Computed values

GGA-PBEsol predicts that tetragonal ordered Hf0.5Ti0.5N (110) [P4/mmm, tetragonal] (thickness t = 8.8 Å) has a workfunction of 2.4 eV.
MACE-MPA-0 (machine-learned potential) predicts that a neutral native P interstitial in monoclinic Al3NPSb [Cm, monoclinic] (supercell size: 36 atoms, reference: pure elements) (remark: doubtful: it relaxed to a cell whose proportions differ from the given one's by over 8%) has a defect formation energy of 1.6 eV.
GGA-PBEsol predicts that a free-standing 2D crystal of WReMoS6 (remark: doubtful) has an electronic DOS in a window of about ±0.4 eV centered on the Fermi energy of 0.470 states/eV per atom.
DFT-LDA gives the (010) surface of MnPd4Zn [P21/m] (8.3 Å film) (remark: not the ground state) a workfunction of 4.7 eV.
GGA-PBEsol gives Cd5HgS6 [Pm] a lattice parameter a of 7.152 Å, a length of lattice vector b of 4.133 Å and a unit-cell edge length c of 10.12 Å.
GGA-PBEsol predicts that zinc blende AlSb has a lattice parameter a of 6.157 Å. In the lab, it shows a = 6.14 Å (cubic).
TPSS predicts that NaBi [P4/mmm] (remark: doubtful) has an electronic DOS in a window of about ±0.4 eV centered on the Fermi energy of 0.383 states/eV per atom.
GGA-PBEsol gives triclinic PdPtSe2S2 [P-1, triclinic] an electron band mass of 0.55 m_0.
WC gives scheelite-type KTcO4 (remark: doubtful: it includes the strain energy of another functional's geometry) a formation energy of -1.7 eV/atom. In experiments on it, the formation enthalpy is -1022 kJ/mol (assessed cycle from measured solution and combustion enthalpies).
GGA-PBE gives orthorhombic TiSi [Cmmm, orthorhombic] (remark: doubtful: it includes the strain energy of another functional's geometry) a formation energy of -0.5 eV/atom. In experiments on TiSi (orthorhombic, Pnma), the formation enthalpy is -39.2 kcal/mol.
GGA-PBE predicts that Co substituting for Si (site 7 of 7) in GeSi7 [R3m] (1 in 28) has a substitution energy of 1.4 eV.
GGA-PBE gives a neutral Li vacancy (site 1 of 2) in 9R Li [R-3m] (48-atom cell) an electronic DOS in a window of about ±0.4 eV centered on the Fermi energy of 0.456 states/eV per atom.
GGA-PBEsol predicts that monoclinic ordered Sb2Se1.5Te1.5 (010) [C2/m, monoclinic] (thickness t = 6.2 Å) (remark: doubtful: the cell's symmetry or starting geometry may have kept it from a lower structure) has a conduction band minimum below the vacuum level of 4.7 eV.
PBE+D3(BJ) predicts that a neutral Sn-on-S antisite in 2H-SnS2 [P-3m1] (under +1% of biaxial strain in the (0001) plane, 27-atom cell) has a mean outward relaxation of the nearest neighbours around the defect of -0.025 Å and a maximum host-atom displacement of 0.190 Å.
PW91 gives Ga-site Mg (next to 1 As and 3 P) in trigonal InGa2PAs2 [P3m1, trigonal] (1 out of 8) (remark: doubtful: it includes the strain energy of another functional's geometry) a substitution energy of -0.1 eV.
SevenNet-0 (machine-learned potential) predicts that Al-site Si (10-fold site) in rhombohedral PtCuAl4 [R-3m, rhombohedral] (1 out of 16) has a substitution energy of 0.4 eV.